Calculated properties

BaSiTe3 (space group C2/m)
functional: HSE06 hybrid DFT
formation energy from the elements: -0.9 eV per atom

C<sub>19</sub>Cr<sub>2</sub>Fe<sub>3</sub>O<sub>19</sub>Sb<sub>2</sub> (space group P-1, #2), -3% axial strain in the [010] direction
functional: DFT-LDA
remark: doubtful
directional harmonic mean hole mass ⟨1/m<sub>h</sub>*⟩⁻¹: 3.944 mₑ

MnNNi<sub>2</sub>Pt (space group P4/mmm, #123), spin spiral, turn angle 120°
functional: WC
magnetic moment per atom: 0.0 μB/atom

Co<sub>3</sub>Ni<sub>2</sub>PdPt<sub>2</sub> (space group Pmmm, #47)
functional: EAM (force field)
volume: 12 Å³/atom

ORbSi (space group I4/mmm, #139)
functional: DFT (PBEsol)
mean density of states in a window of roughly ±0.2 eV centred on E<sub>F</sub>: 0.198 states/eV per atom

AsAuO<sub>2</sub> (space group C2/m, #12)
functional: SevenNet-l3i5 (machine-learned potential)
formation energy from the elements: -0.6 eV per atom

C<sub>3</sub>ScTl<sub>3</sub> (space group P6<sub>3</sub>/mmc, #194)
functional: SCAN+rVV10
mean density of states in a window of roughly ±0.4 eV centred on E<sub>F</sub>: 0.206 states/eV per atom

Al<sub>6</sub>As<sub>7</sub>B (space group R3m, #160)
functional: DFT (PBEsol)
electron effective mass m*: 0.10 mₑ

S<sub>2</sub>Se<sub>2</sub>VZr (space group P-3m1, #164)
functional: revTPSS
remark: doubtful: the average over energy may be far from the value at the Fermi level itself, and can even change the other way
mean density of states in a window of roughly ±0.2 eV centred on E<sub>F</sub>: 0.327 states/eV per atom
spin polarization near the Fermi level: 66.55 %

14H-silicon carbide (space group P3m1, #156)
functional: r2SCAN meta-GGA
calculated band gap: 2.2 eV
experimental value: SiC (2H, P63mc): band gap 3.33 eV (indirect, exciton gap)

CoNbSi<sub>2</sub>Zr (space group I-4m2, #119)
functional: mBEEF
mean density of states in a window of roughly ±0.2 eV centred on E<sub>F</sub>: 0.523 states/eV per atom
spin polarization near the Fermi level: 4.06 %
maximum atom-resolved spin moment: 1.483 μB

Na3LaAs2 (space group P-3m1)
functional: PET-MAD-S 1.6 (machine-learned potential)
lowest zone-center optical phonon frequency (negative if imaginary): 82.47 cm-1

Cs<sub>3</sub>FH<sub>2</sub> (space group P-3m1, #164)
functional: PBEsol+D3
formation energy from the elements: -1.1 eV per atom

FePt2Zn (space group Pmmm), spins up-up-down
functional: optPBE-vdW
mean density of states in a window of roughly ±0.4 eV centred on E<sub>F</sub>: 0.845 states/eV per atom
spin polarization near the Fermi level: -8.34 %
maximum atom-resolved spin moment: 3.064 μB
relative energy ΔE (FM start = 0): 95.35 meV per Fe atom

Cu2SnO4 (space group C2/m), on the lattice of Cd2SnO4
functional: OFR2
mean density of states in a window of roughly ±0.2 eV centred on E<sub>F</sub>: 0.901 states/eV per atom

BaLa<sub>2</sub>Nb<sub>2</sub>O<sub>9</sub> (space group I4/mmm, #139)
functional: MACE-MPA-0+D3(BJ) (machine-learned potential)
remark: without LO-TO splitting
highest phonon wavenumber at q = 0 (without LO–TO splitting): 803 cm-1

B<sub>3</sub>In<sub>4</sub>P<sub>6</sub>Sb (space group R3m, #160)
functional: DFT (PBEsol)
lowest zone-center optical phonon frequency (negative if imaginary): 33.21 cm-1

GaInNa<sub>2</sub>Se<sub>4</sub> (space group I-4, #82)
functional: N12-SX
calculated minimum direct energy gap: 2.676 eV
directional harmonic mean hole mass ⟨1/m<sub>h</sub>*⟩⁻¹: 0.569 mₑ

Li<sub>2</sub>O<sub>8</sub>TaTi<sub>3</sub> (space group P4<sub>3</sub>32, #212)
functional: r2SCAN meta-GGA
calculated band gap: 0.0 eV

La<sub>4</sub>O<sub>12</sub>Ti<sub>3</sub> (space group R-3, #148), +1.6% isotropic strain within the (0001) plane
functional: DFT (PBEsol)
volume: 12 Å³/atom
experimental value: unstrained La4O12Ti3 (R-3): volume 12.33 Å³/atom (diffraction)

CaO<sub>3</sub>Ta (space group I4/mcm, #140)
functional: DFT (PBEsol)
volume: 12 Å³/atom

C<sub>4</sub>H<sub>10</sub>O (space group P1, #1), external pressure of 3 GPa
functional: r2SCAN+D3(BJ)
volume: 6 Å³/atom
experimental value: C4H10O (P1) at ambient pressure: volume 7.99 Å³/atom (110 K, diffraction)

AlAu<sub>2</sub>Ti<sub>2</sub>Tl (space group P-4m2, #115)
functional: HSE06 hybrid DFT
formation energy from the elements: -0.3 eV per atom

β-CeOPZn, +0.75% isotropic strain within the (10-10) plane
functional: HSE06 hybrid DFT
magnetic moment per atom: 0.2 μB/atom

Se<sub>4</sub>Sn<sub>3</sub> (space group C2/m, #12), -2% isotropic strain within the (001) plane
functional: r2SCAN meta-GGA
volume: 28 Å³/atom

Co<sub>2</sub>HfNiO<sub>6</sub> (space group R3, #146), +1.6% isotropic strain within the (0001) plane
functional: r2SCAN meta-GGA
volume: 10 Å³/atom

CdFePt<sub>6</sub> (space group P4/mmm, #123)
functional: PBEsol+DMFT
maximum dynamically screened moment of a d shell in the paramagnetic state: 2.836 μB
max. instantaneous d moment: 2.990 μB

Al<sub>5</sub>Pt (space group P-3m1, #164)
functional: r2SCAN meta-GGA
theoretical density: 5.830 g cm⁻³
average distance from each atom to its closest neighbor: 2.708 Å
lattice parameter along the a axis: 2.881 Å
unit-cell edge length c: 13.07 Å
avg. NN distance at the Pt site (6 neighbors): 2.611 Å

Au2ScInS4 (space group P2221)
functional: r2SCAN meta-GGA
formation energy from the elements: -0.8 eV per atom

FeGeNi<sub>6</sub> (space group P4/mmm, #123)
functional: DFT (PBEsol)
formation energy from the elements: -0.2 eV per atom

B<sub>2</sub>O<sub>6</sub>PbSr (space group R-3, #148)
functional: MACE-MPA-0 (machine-learned potential)
G<sub>Hill</sub>: 39.67 GPa
E<sub>Hill</sub>: 104.0 GPa
elastic constant C<sub>11</sub>: 182.8 GPa
elastic constant C<sub>12</sub>: 71.43 GPa
elastic constant C<sub>13</sub>: 59.25 GPa
elastic constant C<sub>33</sub>: 109.5 GPa

Lu<sub>2</sub>STe (space group R3m, #160)
functional: LAK
mean density of states in a window of roughly ±0.2 eV centred on E<sub>F</sub>: 0.150 states/eV per atom
mean carrier speed at the Fermi energy: 3.697 10⁵ m/s